formula	symmetry	case	theory	remark	result	observed
HfNiSi	I-4m2, tetragonal	neutral vacancy on the Ni sublattice, 24-atom supercell, -0.75% in-plane biaxial strain, (001)-oriented in the ordered crystal's frame, pure-element reservoirs	PBE	-	formation energy 1.5 eV	-
ordered Hf0.5Ti0.5Se2	P21/m, monoclinic	(010)-oriented surface, 7.7 Å thick film	r2SCAN	-	valence band maximum below the vacuum level 6.2 eV	-
BiSb3Te6	-	Br substituting for Te (site 1 of 6) in a sheet, 1 in 12	PBEsol	doubtful	WF 4.5 eV	-
tin(IV) sulfide (SnS2)	Fd-3m, cubic	(001)-oriented surface, 7.9 Å thick film	PBE	-	electron affinity χ 5.0 eV	SnS2 (2H polytype, hexagonal layered, P-3m1): electron affinity 4.16 eV (single crystal, (001) face, 300 K, IPES and XPS secondary electron cut-off)